First-principles data

Within HSE06, rhombohedral RhPd₄ in R3̄m is found to have a calculated electronic band gap of 0.00 eV.
Within optB88-vdW, substitutional Pt on the Pd site (site 1 of 3) in tetragonal Ca₂Pd₄Ga₃Si in P4̄m2 (Pt doping level: 25%) is found to have a mean density of states in a window of roughly ±0.4 eV centred on E_F of 0.500 states/eV per atom.
monoclinic Hf₂Zr₂S₃O₃ in Cm was studied in MACE-MPA-0 (machine-learned potential), where its cell volume per atom equals 15.8 A^3/atom.
LaYO4 in Cm was studied in r2SCAN, where its hole effective mass (harmonic mean over directions) equals 1.640 m₀.
Substitutional Se on the N site in rhombohedral Zr₃TiN in R3̄m (1 out of 7) was studied in r2SCAN, where its energy of substitution equals 3.06 eV.
Within LDA, tetragonal NiAu in P4/nmm is found to have a mean density of states in a window of roughly ±0.2 eV centred on E_F of 1.068 states/eV per atom, a ⟨v_F⟩ of 2.637 10⁵ m/s, a spin polarization near E_F of -55.49 %, a largest single-site spin moment (m_max) of 0.414 Bohr magnetons, a magnetocrystalline anisotropy energy (positive for an easy axis) of 0.108 meV atom⁻¹ and a K_u of 1.302 MJ/m³.
TiCl3 in C2/c was studied in OFR2, where its largest single-site spin moment (m_max) equals 0.841 Bohr magnetons.
The (110) surface of monoclinic Ba₃Zn₄Ge₂ in C2/m (film thickness 8.2 Å) was studied in HISS, where its calculated electronic band gap equals 0.00 eV.
In experiments on MnSb2O6 (P321), the band gap is 1.78 eV (nanostructure, photoacoustic spectroscopy) and the ordered moment is 4.12 μB (for Mn, 6 K, neutron powder diffraction). PbSb2O6-type MnSb₂O₆ was studied in HSE06, where its calculated largest spacing between adjacent energy levels near the Fermi level equals 2.681 eV, its calculated highest occupied to lowest unoccupied eigenvalue gap equals 2.681 eV and its largest single-site spin moment (m_max) equals 4.552 Bohr magnetons.
Within PBEsol, orthorhombic Hf₂NiC in Cmcm is found to have a formation energy per atom of -0.72 eV per atom.
The (100) surface of tetragonal TiNb₇ in I4/mmm (film thickness 6.9 Å) was studied in r2SCAN+SOC, where its mean density of states in a window of roughly ±0.2 eV centred on E_F equals 1.349 states/eV per atom.
tetragonal MnCu₃Al₄ in P4/mmm was studied in HISS, where its calculated electronic band gap equals 0.00 eV.
The (11-20) surface of K2Pb2AsSb in P3m1 (4.4 Å film) was studied in PBEsol, where its surface energy equals 0.31 J/m².
Within PET-OMat-S (machine-learned potential), orthorhombic In₅Sb₂PS₃ in Pmm2 is found to have a cell volume per atom of 32.6 A^3/atom.
A15-type V₃Ge was studied in HSE12s, where its mean density of states in a window of roughly ±0.4 eV centred on E_F equals 0.892 states/eV per atom.
The (010) surface of Pt5AgZn6 in Cmmm (18.0 Å film) was studied in r2SCAN+SOC, where its mean density of states in a window of roughly ±0.2 eV centred on E_F equals 0.281 states/eV per atom.
The (100) surface of tetragonal MgSO₄ in I4̄ (film thickness 5.2 Å) was studied in r2SCAN+D3(BJ) (remark: doubtful: it includes the strain energy of another functional's geometry), where its surface energy equals 0.38 J/m².
Within PBEsol, tetragonal U₂Pd₂Sn in P4/mbm is found to have a cell volume per atom of 21.0 A^3/atom.
A neutral N vacancy (site 4 of 6) in tetragonal ordered Zr₀.₅Ti₀.₅N in P4mm (relative to the pure elements, supercell of 48 atoms) was studied in HSE06 (remark: doubtful: it includes the strain energy of another functional's geometry), where its E_form equals 3.38 eV.
The (11-20) surface of La2Pd2SiAs in P-6m2 (8.6 Å film) was studied in PBEsol, where its mean density of states in a window of roughly ±0.2 eV centred on E_F equals 0.721 states/eV per atom.
cubic KVCl₆ in F4̄3m was studied in PBEsol, where its B_0 equals 9 GPa.
triclinic ordered NiNb₂S₄Te₀.₅Se₁.₅ in P1 was studied in r2SCAN+D3(BJ), where its average distance from Te to its 3 nearest neighbors equals 2.702 Å.
Within MACE-MPA-0 (machine-learned potential), the (112̄0) surface of rhombohedral SrNiAl₂ in R3̄m (film thickness 10.4 Å) is found to have a surface energy of 0.99 J/m².
SrZn3Ga9 in C2/m was studied in optPBE-vdW (remark: doubtful: it includes the strain energy of another functional's geometry), where its formation energy per atom equals -0.08 eV per atom.
Within optPBE-vdW, La substituting for Hf in HfNi2Si2 in I4/mmm (1 in 5) is found to have an energy of substitution of 0.26 eV.
hexagonal Sc₃RuCo₂Sn₃ in P6̄2m was studied in HSE06 (remark: doubtful: the run may have ended in a false, metastable or unconverged electronic or spin state), where its mean density of states in a window of roughly ±0.4 eV centred on E_F equals 0.428 states/eV per atom, its spin polarization near E_F equals -43.48 % and its largest single-site spin moment (m_max) equals 1.698 Bohr magnetons.
Within r2SCAN+rVV10, substitutional Zn on the Tl site in monoclinic Tl₂ZrBr₆ in C2/m (1 out of 8) is found to have a M_tot per cell of 1 Bohr magnetons and a largest single-site spin moment (m_max) of 0.515 Bohr magnetons.
Within HSEsol, LaTlI in P-3m1 is found to have a calculated minimum vertical band gap of 1.187 eV and a hole effective mass (harmonic mean over directions) of 0.363 m₀.
cubic Y₄Sb₃Bi in Pm3̄m was studied in PET-OMat-S (machine-learned potential), where its B_0 equals 56 GPa.
Within SevenNet-0 (machine-learned potential), a neutral I vacancy (next to 2 Ga and 1 Y) in monoclinic YGaI₄ in C2/m (relative to the pure elements, supercell of 36 atoms) (remark: doubtful: it includes the strain energy of another functional's geometry) is found to have an E_form of 1.85 eV.
A neutral Zr-on-Hf antisite (13-fold site) in Hf3ZrRh2 in P4/mmm (24-atom cell) was studied in r2SCAN, where its mean density of states in a window of roughly ±0.4 eV centred on E_F equals 0.789 states/eV per atom.
Ba2Bi5As in Cm was studied in r2SCAN, where its mean density of states in a window of roughly ±0.4 eV centred on E_F equals 0.250 states/eV per atom and its energy of mixing ΔE_mix (reference states: BaAs₃ and BaBi₃, both in space group C2/m) equals 33.67 meV atom⁻¹.